| Compound | Space group | Theory | Smallest direct gap of the r2SCAN band structure underlying the model [eV] | experimental value |
|---|---|---|---|---|
| AuRb | P2_12_12_1 | r2SCAN | 0.82 | - |
| perovskite-type NbO3Rb | Amm2 | r2SCAN | 3.98 | - |
| Br2Hg | Cmc2_1 | r2SCAN | 2.79 | band gap = 3.6 eV (diffuse reflectance) |
| Na2O3Sr2 | R-3m | r2SCAN | 3.72 | - |
| CsGeS5Ta | P-1 | r2SCAN | 1.26 | - |
| chalcopyrite CuGaTe2 | - | r2SCAN | 0.72 | band gap = 1.2 eV (chalcopyrite, 300 K) |
| GeLi2Zn | F-43m | r2SCAN | 0.90 | - |
| Cu2GeMgSe4 | I-4 | r2SCAN | 0.56 | - |
| I8Li3NaZn2 | P-4 | r2SCAN | 3.99 | - |
| B3Li | P4_2/mmc | r2SCAN | 2.22 | - |
| BaIn2Te4 | I422 | r2SCAN | 1.52 | - |
| As2CdLi4 | R3m | r2SCAN | 0.96 | - |